When neutral tantalum on the aluminum site in HfTaAlC (P-3m1) (32-atom cell, from the pure elements) is calculated with PET-OMAD-S (machine-learned potential), the ΔE_f is 1.38 eV. When a 2D sheet of MnBi2Se2Te2 (R-3m) (2 layers) is calculated with HSE06, the CBM depth below vacuum is 4.24 eV. When a (100) film of Hf4PtCd (about 12 Å thick ({001} on the underlying tetragonal axes)) is calculated with PW91, the computed bandgap energy is 0.00 eV. When a (11-20) slab of GaAlN2 (about 8 Å thick) is calculated with PW91, the CBM depth below vacuum is 3.57 eV. When a neutral selenium vacancy (site 2 of 7) in Hf3TaSe7Te (P3m1) (36-atom cell) is calculated with r²SCAN, the electronic DOS in a window of about ±0.4 eV centered on the Fermi energy is 0.255 states/eV per atom. We ran PET-OMAD-S (machine-learned potential) on a sulfur-for-arsenic substitution in CuPt-ordered Ga2PAs (1 in 7) and found that its energy of substitution is -0.57 eV. We ran r2SCAN+D3(BJ) on the (110) surface of Li2ClF (P4/mmm) (4.8 Å film) (remark: doubtful: the cells may differ in a second way, such as a distortion that only some of them made, so their differences needn't come from the stated change) and found that its VBM depth below vacuum is 8.10 eV. We ran GGA-PBEsol on a phosphorus-for-carbon substitution in Si5C (P3m1) (1 in 4) and found that its electronic DOS in a window of about ±0.4 eV centered on the Fermi energy is 0.117 states/eV per atom. We ran GGA-PBE on a niobium-for-hafnium substitution (site 1 of 2) in Hf3ZrO8 (Amm2) (1 in 6) and found that its energy of substitution is 3.36 eV. When the (010) surface of AlIn5As6 (Cm) (12.7 Å film) is calculated with GGA-PBE, the VBM depth below vacuum is 4.92 eV. When a (11-20) slab of InGaN2 (about 8 Å thick (on the ordered crystal's own axes), with Sb for the outermost In) is calculated with GGA-PBE, the computed direct gap E_g,dir is 1.400 eV. We ran r²SCAN on SnSi3O8 (C2) and found that its K_0 is 13 GPa. We ran SevenNet-l3i5 (machine-learned potential) on a gallium-for-germanium substitution (next to 6 Ag and 3 Sc) in ScAgGe (P31m) (1 in 18) and found that its energy of substitution is 0.07 eV. We ran GGA-PBEsol on Li4TaNb3O12 (R3) (remark: doubtful) and found that its electron band mass is 1.25 m_0. We ran GGA-PBEsol on the (010) facet of ZrTa (Cmmm) (11.9 Å film) and found that its E_surf is 1.80 J/m2. When the (001) surface of rock-salt CaO (Fm-3m) (4.8 Å film) is calculated with GGA-PBE, the E_surf is 0.62 J/m2. As measured, CaO (Fm-3m) has a mean surface energy of 1.31 J/m² (296 K, total surface energy, heat of solution). We ran r²SCAN on neutral tin on the gold site in half-Heusler YAuSn (F-43m) (24-atom cell) and found that its computed energy of the lowest unoccupied state relative to the highest occupied state is 0.000 eV. When neutral phosphorus on the arsenic site in In4P2AsSb (Pm) (32-atom cell) is calculated with HSE06, the computed energy of the lowest unoccupied state relative to the highest occupied state is 0.068 eV. We ran GGA-PBEsol on the (010) facet of MgZnO2 (Pmc21) (5.6 Å film) and found that its CBM depth below vacuum is 3.40 eV. We ran PET-OMat-S (machine-learned potential) on the (001) facet of galena (PbS) (17.7 Å film) and found that its E_surf is 0.15 J/m2. We ran HSE06@PBE on NaAgRe2O8 (I-4) and found that its computed bandgap energy is 4.08 eV. We ran LDA on Ge2Si (Imma) and found that its computed bandgap energy is 0.43 eV. When Ba2Ca2Hf3TiO12 (P-4) is calculated with r²SCAN (remark: doubtful: it includes the strain energy of another functional's geometry), the energy of mixing ΔE_mix (reference states: BaCaTi2O6 and BaCaHf2O6, both in space group I-42m) is 6.391 meV atom⁻¹. We ran rSCAN on a neutral phosphorus vacancy (site 2 of 2) in Ga3PAs2 (P3m1) (36-atom cell) and found that its computed energy of the lowest unoccupied state relative to the highest occupied state is 0.000 eV. We ran GGA-PBE on an arsenic-for-carbon substitution (next to 4 Si) in WSiC2 (P3m1) (under -0.5% of biaxial strain in the (0001) plane (on the ordered crystal's own axes), 1 in 16) (remark: doubtful: it includes the strain energy of another functional's geometry) and found that its energy of substitution is 2.62 eV. When Mg2SnSiN4 (I-4) is calculated with revPBE, the electron band mass is 0.27 m_0. We ran PBE+D4 on the (001) surface of Mg2ZnSi2 (P2/c) (10.0 Å film) and found that its electronic DOS in a window of about ±0.2 eV centered on the Fermi energy is 0.147 states/eV per atom. We ran GGA-PBEsol on K3AuGe4 (Pmmn) and found that its V/N is 29.6 Å³ per atom. Experimentally, it has a volume of 30.13 Å³/atom (diffraction). When a neutral Al vacancy in AgAl (P-6m2) (under +0.8% of biaxial strain in the (0001) plane, 36-atom cell, Ag-rich) is calculated with GGA-PBEsol, the ΔE_f is 0.10 eV. When Sb substituting for Sn (site 2 of 2) in TiSn2S3Se3 (P3m1) (1 in 8) is calculated with SevenNet-0+D3(BJ) (machine-learned potential), the energy of substitution is 0.66 eV. We ran LDA on TiHf2NbO8 (C2/m) and found that its K_0 is 240 GPa. We ran r2SCAN+rVV10 on a neutral oxygen vacancy in spinel MgCo2O4 (28-atom cell, from the pure elements) (remark: doubtful: it includes the strain energy of another functional's geometry) and found that its ΔE_f is 4.63 eV.